{"formula": "Sr2MgP2", "sg": "Cmc21", "xc": "r²SCAN", "ε∞ (isotropic average)": 6.854, "long-wavelength index of refraction (isotropic average)": 2.618}
{"formula": "FeB-type manganese monoboride", "sg": "Pnma", "xc": "HSE06", "computed Eg [eV]": 0.00, "experimental value": "band gap = 0 eV (a metal, no gap)"}
{"formula": "HfZrS2Se2", "sg": "Cm", "xc": "r2SCAN+D3(BJ)", "remark": "without LO-TO splitting", "highest-frequency Γ mode without LO–TO splitting [cm^-1]": 310}
{"formula": "MgCd2Sn2Se5", "sg": "R3m", "xc": "HISS", "remark": "doubtful", "computed minimum vertical band gap [eV]": 0.859}
{"formula": "Cd6S5Se", "sg": "P31m", "xc": "PBEsol", "elastic stiffness constant C13 [GPa]": 43.73, "elastic stiffness constant C33 [GPa]": 92.60, "elastic stiffness constant C44 [GPa]": 14.64, "isotropic Poisson ratio (VRH)": 0.370, "polycrystalline longitudinal elastic wave velocity vl [km/s]": 4.048, "transverse sound velocity vt of the polycrystalline aggregate [km/s]": 1.836}
{"formula": "Y2CN2O2", "sg": "P63/mmc", "case": "+1.5% uniaxial strain along [0001]", "xc": "r²SCAN", "static dielectric constant": 11.4}
{"formula": "ZrTeS4", "sg": "C2/m", "xc": "rVV10", "lowest zone-centre optic mode frequency (negative when imaginary) [cm^-1]": 29.89}
{"formula": "Y2CuZnSb2O2", "sg": "P-4m2", "xc": "r2SCAN+rVV10", "ΔEf [eV/atom]": -1.89}
{"formula": "ZrNb3C4", "sg": "Pm-3m", "xc": "PBEsol", "mean atomic volume [Å³/atom]": 11.4}
{"formula": "Pt8NiAu", "sg": "P4/m", "xc": "HSE06", "remark": "doubtful", "bulk modulus B [GPa]": 237}
{"formula": "SnGe2Pb2", "sg": "Cm", "xc": "PBEsol", "ΔEf [eV/atom]": 0.21}
{"formula": "ordered Hf0.25Ti0.75N", "sg": "Pmmm", "xc": "PBEsol", "D(E) averaged from about 0.2 eV below to about 0.2 eV above EF [states/eV per atom]": 0.378}
{"formula": "NiPd5Ag2", "sg": "P2/m", "xc": "PET-OMat-S (machine-learned potential)", "ΔEf [eV/atom]": 0.00}
{"formula": "ZrTiTa2Si2", "sg": "P4mm", "xc": "RPA@r2SCAN", "ΔEf [eV/atom]": -0.59}
{"formula": "TiSi4C5", "sg": "P3m1", "xc": "r2SCAN+D3(BJ)", "static dielectric constant": 13.1}
{"formula": "AlInWO6", "sg": "P312", "case": "-1% biaxial strain in the (10-10) plane", "xc": "PBEsol", "total energy per atom referenced to zero strain [meV atom⁻¹]": 2.691, "average in-plane normal stress (+ tensile, − compressive) [GPa]": -4.138}
{"formula": "Ca2CdZnSe4", "sg": "R3m", "xc": "r²SCAN", "ΔEf [eV/atom]": -1.33}
{"formula": "ordered Cd0.75Zn0.25Se", "sg": "P-43m", "xc": "Stillinger-Weber (force field)", "mean atomic volume [Å³/atom]": 26.4}
{"formula": "K2Na2PbO4", "sg": "C2/m", "xc": "r2SCAN50", "computed Eg [eV]": 4.93}
{"formula": "V2CN", "sg": "P3m1", "xc": "r²SCAN", "ΔEf [eV/atom]": -0.88}
{"formula": "α-hafnium", "case": "+0.5% biaxial strain in the (10-10) plane", "xc": "PET-MAD-S 1.6 (machine-learned potential)", "total energy per atom referenced to zero strain [meV atom⁻¹]": 0.634, "average in-plane normal stress (+ tensile, − compressive) [GPa]": 0.896}
{"formula": "InGaY2N4", "sg": "R3m", "case": "+3.6% uniaxial strain along [11-20]", "xc": "r²SCAN", "remark": "doubtful", "static dielectric constant": 14.0}
{"formula": "TaMo5", "sg": "Cmmm", "xc": "r2SCAN+SOC", "mean atomic volume [Å³/atom]": 16.0}
{"formula": "Cu2CdGeS2Se2", "sg": "Fmm2", "xc": "r²SCAN", "harmonic average of the effective mass of holes over crystal directions [m₀]": 0.471}
{"formula": "ZrPdAuAl", "sg": "Imm2", "xc": "HSE06", "computed Eg [eV]": 0.00}
{"formula": "RbKTeSe", "sg": "P3m1", "xc": "HSE06", "cell length a [angstrom]": 5.501, "unit-cell edge length c [angstrom]": 6.351, "density [g cm⁻³]": 3.304, "average nearest-neighbor distance ⟨dNN⟩ [angstrom]": 3.054, "average nearest-neighbor distance for tellurium atoms [angstrom]": 2.600}
{"formula": "BaCaBiH", "sg": "P-6m2", "xc": "r²SCAN", "mean atomic volume [Å³/atom]": 29.6}
{"formula": "CaRh3GaGe", "sg": "P-6m2", "xc": "N12", "D(E) averaged from about 0.2 eV below to about 0.2 eV above EF [states/eV per atom]": 0.477}
{"formula": "Al4N3P", "sg": "Pm", "xc": "HISS", "effective mass of electrons [m₀]": 0.29}
{"formula": "tin dioxide", "sg": "P21/c", "xc": "r²SCAN", "computed Eg [eV]": 1.55, "experimental value": "SnO2 (rutile, P42/mnm): band gap = 3.8 eV (powder, UV-vis-NIR diffuse reflectance)"}
{"formula": "InGa3Sb3As", "sg": "Cm", "xc": "PET-OMAD-S (machine-learned potential)", "Debye temperature from elastic constants [K]": 230.8}
{"formula": "Al2BiSbTe4", "sg": "P2/m", "xc": "AM05", "ΔEf [eV/atom]": -0.09}